Fe2 Sn2 Y1 (I4/mmm, #139) / LDA / magnetization M: 0.98 μB per atom
Bi1 Na1 O6 Ti2 (R3, #146), (0001) in-plane biaxial strain of -1.2% / PBEsol / electron band mass: 1.38 m_0
wolframite-type NiWO<sub>4</sub>, [010] axis strained uniaxially by +3% / r2SCAN / calculated E<sub>g</sub>: 1.74 eV [experiment: unstrained NiWO4 (monoclinic wolframite, P2/c): band gap 3.0 eV (powder, 300 K, optical absorption)]
La2 O6 Pd1 Zn1 (R-3, #148) / HSE06 / electron band mass: 1.08 m_0
Al5 Co3 Ir1 Pt1 (P4mm, #99) / BEEF-vdW (remark: doubtful) / DOS within ~0.2 eV of E<sub>F</sub>: 0.412 states/eV per atom
Hf3 Rh2 Ru1 (P4/mmm, #123), under 16 GPa / PBEsol / cell volume per atom: 15.6 Å³ per atom
HfZrTaS6 (P3m1), at 2 GPa / rev-vdW-DF2 / cell volume per atom: 20.1 Å³ per atom
monoclinic Ga<sub>2</sub>S<sub>3</sub> (Cc, #9) / HSE06 / unit-cell parameter a: 11.32 angstrom / lattice parameter b: 6.484 angstrom / length of lattice vector c: 7.063 angstrom / crystal density: 3.529 g cm⁻³ / nearest-neighbor distance averaged over all atoms: 2.246 angstrom / conventional unit-cell parameter β: 121.2 ° [experiment: a = 11.127, b = 6.412, c = 7.038 Å (monoclinic alpha'-Ga2S3, 300 K, powder XRD, on the paper's own axes), density 3.6 g/cm³]
Cl1 F3 K2 Pd1 (Amm2, #38) / PBEsol / calculated E<sub>g</sub>: 1.26 eV
GdHgAsO (P4/nmm) / LC-ωPBE (remark: doubtful: differences from other cells or methods may come from unequal k-meshes, smearings or other settings) / calculated E<sub>g</sub>: 5.74 eV
Bi4SSe5 (C2/m) / mTASK / calculated E<sub>g</sub>: 0.88 eV
YPt2NiGa4 (R-3m) / PBEsol (remark: without LO-TO splitting) / top zone-centre optical mode: 222 cm-1
Bi1 Cl6 K1 Mg1 (P312, #149), under 3 GPa / HSE06 / strong optical absorption onset E<sub>onset</sub> at 10 μm⁻¹: 5.110 eV / reflectance at 589 nm: 9.134 % / index of refraction at 589 nm: 1.866 / extinction coefficient k at 589 nm: 0.000 / index of refraction at 193 nm: 2.466 / extinction coefficient k at 193 nm: 0.532
In1 Mn7 N2 (P4/mmm, #123) / r2SCAN / DOS within ~0.2 eV of E<sub>F</sub>: 0.516 states/eV per atom / DOS spin polarization near E<sub>F</sub>: 27.18 % / maximum local spin moment: 3.323 μB
AgAuCu2In8 (I4/mmm) / HSE06 / cell volume per atom: 22.6 Å³ per atom
Ag2 Al3 Co1 (P4/mmm, #123) / LDA (remark: doubtful: it includes the strain energy of another functional's geometry) / E<sub>f</sub>: -0.26 eV per atom